First-principles data

## LaOBr (space group Cmcm)
HSE06 results
theoretical band gap: 5.5 eV
experimental value: LaOBr (P4/nmm): band gap = 5.35 eV (powder, diffuse reflectance)

## AgAl5S8 (space group F-43m, no. 216)
HSE06 results
theoretical band gap: 2.4 eV

## KAu(IO3)4 (space group C2, no. 5)
HSE06 results
theoretical band gap: 3.7 eV

## Pb2AuBr5 (space group P21/c)
HSE06 results
theoretical band gap: 2.9 eV

## CaNi4Ga2 (space group P4_2/mnm, no. 136)
r2SCAN results
theoretical band gap: 0.0 eV

## ZnNiSb2F16 (space group P-1, no. 2)
HSE06 results
theoretical band gap: 2.3 eV

## scheelite CaWO4
HSE06 results
theoretical band gap: 5.7 eV

## AgCuAl2Te4 (space group P-4m2, no. 115)
HSE06+D3 results
theoretical band gap: 1.7 eV

## ThS (space group Fm-3m)
r2SCAN results
theoretical band gap: 0.0 eV
experimental value: band gap = 0 eV (a metal, no gap)

## RhOF (space group P2_1/c, no. 14), start: r²SCAN
GW (G₀W₀@r²SCAN) results
theoretical band gap: 1.4 eV

## Sn(TeO3)2 (space group P-3, no. 147)
HSE06 results
theoretical band gap: 4.0 eV

## ThZnPN (space group R-3m, no. 166)
HSE06 results
theoretical band gap: 1.8 eV

## cubic CaSiO3 perovskite
DD-r²SCANH results
theoretical band gap: 7.5 eV

## NaTlCdF6 (space group Imm2)
HSE06 results
theoretical band gap: 4.3 eV

## CrVO4-type InPO4 (space group Cmcm, no. 63)
r²SCANh results
theoretical band gap: 4.3 eV
experimental value: band gap = 4.5 eV (orthorhombic)

## HfGeS4 (space group C2/m, no. 12)
r²SCAN+rVV10 results
theoretical band gap: 1.4 eV